{"formula": "RbNa2BN2", "sg": "I4/mmm", "xc": "PBEsol", "volume [Å3/atom]": 15.7}
{"formula": "cubic TiTe₂", "sg": "Fd3̄m, cubic", "measured": "TiTe2 (P-3m1): volume = 26.76 Å³/atom (diffraction)", "xc": "PET-OMAD-S (machine-learned potential)", "volume [Å3/atom]": 25.9}
{"formula": "palmierite-type Sr₃V₂O₈", "case": "+3% equibiaxial strain in (101̄0)", "measured": "unstrained Sr3V2O8 (R-3m): volume = 14.10 Å³/atom (diffraction)", "xc": "PBEsol", "volume [Å3/atom]": 14.2}
{"formula": "rhombohedral Sn₂AsSe", "sg": "R3̄m, rhombohedral", "xc": "MACE-MPA-0 (machine-learned potential)", "volume [Å3/atom]": 25.6}